Simulation summary

With SevenNet-0 (machine-learned potential), we obtain for BaAu2PAs (I4mm) an atomic volume of 23 Å^3/atom. Calculations on As2 Cr1 Ru1 (Pmc21, no. 26) with MACE-MPA-0 (machine-learned potential) yield a lowest zone-centre optic mode frequency (negative when imaginary) of 82.72 1/cm. When SrCoO3 (cubic perovskite, Pm-3m) is measured, the ordered moment is 2.5 μB (single crystal, for Co, high-pressure synthesis). Calculations on cubic perovskite strontium cobaltite ((001) in-plane biaxial strain of -1.6%) with optB88-vdW yield an electronic density of states near the Fermi level (within about 0.2 eV) of 0.693 states/eV per atom, a near-EF spin polarization of -75.60 % and a largest single-site spin moment (m_max) of 1.843 Bohr magnetons. With MACE-MPA-0 (machine-learned potential), we obtain for B1 In1 N2 (P3m1, no. 156) a lowest zone-centre optic mode frequency (negative when imaginary) of -188.3 1/cm. With DFT (PBEsol), we obtain for TaCuAl2 (I4/mmm) (on the lattice of TaTiAl2) a lowest zone-centre optic mode frequency (negative when imaginary) of 56.44 1/cm. Calculations on O6 Pb1 Sr2 Ti1 (Fm-3m, no. 225) with MACE-MPA-0 (machine-learned potential) yield a shear modulus (VRH average) of 68.91 GPa, an E_Hill of 177.4 GPa, a C11 of 253.3 GPa, a C12 of 81.73 GPa and a C44 of 59.51 GPa. With PW91, we obtain for a 2D sheet of Hf1 S4 Sn1 a conduction band minimum below the vacuum level of 6.3 eV. With Tersoff (force field), we obtain for Si5C3 (Cm) an atomic volume of 12 Å^3/atom. With rev-vdW-DF2, we obtain for a 2D sheet of Ge1 Sc2 Te4 (+1.2% in-plane biaxial strain) (remark: doubtful) an E_vac − EF of 5.0 eV. Calculations on Cd2 Mg1 S4 Zn1 (P3m1, no. 156) (P3m1 ordered phase, 20% dissimilar pairs) with DFT (PBE) (remark: doubtful: it includes the strain energy of another functional's geometry) yield a formation energy per atom of -0.8 eV/atom. Calculations on Al1 In1 O6 Sc2 (R3, no. 146) ((0001) in-plane biaxial strain of -2%) with DFT-LDA yield an orientationally averaged effective hole mass (harmonic average) of 1.437 mₑ. With DFT (PBEsol), we obtain for Hg2 Te3 Zn1 (P3m1, no. 156) a formation energy per atom of -0.2 eV/atom. With rev-vdW-DF2, we obtain for CdSnGe2O4 (I4mm) a formation energy per atom of -1.2 eV/atom. With PET-OMAD-S+D3(BJ) (machine-learned potential), we obtain for Cd1 Mg1 S4 Zn2 (Pm, no. 6) a formation energy per atom of -1.0 eV/atom. With DFT (PBE), we obtain for Co2 Pd1 (P-3m1, no. 164) (ε_[0001] = -0.75%, uniaxial) a lattice parameter along the a axis of 2.634 Å, a unit-cell edge length c of 6.254 Å, a density ρ of 9.913 g/cc, an average nearest-neighbor distance of 2.491 Å, a d_min(Pd–first shell) of 2.634 Å and a longest center-to-vertex distance in the Pd coordination polyhedron of 2.663 Å. In the lab, CaSi2 (R-3m) shows a formation enthalpy of -113 kJ/mol (give or take 0.017, at 298 K, from vapour pressures by Knudsen effusion). Calculations on calcium disilicide (CaSi2) (Pnma, no. 62) with optB88-vdW (remark: doubtful: it includes the strain energy of another functional's geometry) yield a formation energy per atom of -0.3 eV/atom. With DFT (PBE), we obtain for a 2D sheet of zirconium diselenide (ZrSe2) a conduction band minimum below the vacuum level of 5.5 eV. With MS2, we obtain for Ba1 Hf2 O6 Sr1 (P4/mmm, no. 123) (remark: doubtful: it includes the strain energy of another functional's geometry) a formation energy per atom of -3.5 eV/atom. With MS2, we obtain for F2 Hf1 Te1 (P4/mmm, no. 123) (remark: doubtful: the gap is so narrow that the bands may be inverted) an orientationally averaged effective hole mass (harmonic average) of 0.139 mₑ. With PBE+D3(BJ), we obtain for Hg1 Pb1 Se2 (R3m, no. 160) a formation energy per atom of -0.2 eV/atom. Calculations on C2 Ge2 Pb3 Sn1 (P3m1, no. 156) with optB88-vdW (remark: doubtful: it includes the strain energy of another functional's geometry) yield a formation energy per atom of 0.8 eV/atom. With DFT (PBE), we obtain for InTaO4 (Cmc21) a density ρ of 7.404 g/cc, an average nearest-neighbor distance of 1.977 Å, a lattice parameter along the a axis of 3.656 Å, a cell length b of 16.66 Å, a unit-cell edge length c of 5.299 Å and a mean In-site bond distance (CN = 6) of 2.287 Å. With DFT (PBE), we obtain for Ga1 In3 O6 (Cm, no. 8) ((001) in-plane biaxial strain of +0.8%) a lattice parameter along the a axis of 11.72 Å, a cell length b of 3.326 Å, a unit-cell edge length c of 7.191 Å, a density ρ of 6.301 g/cc, an average nearest-neighbor distance of 2.033 Å and a d_min(In–first shell) of 2.044 Å. With DFT (PBE), we obtain for YAl2N3 (Cmcm) an atomic volume of 11 Å^3/atom.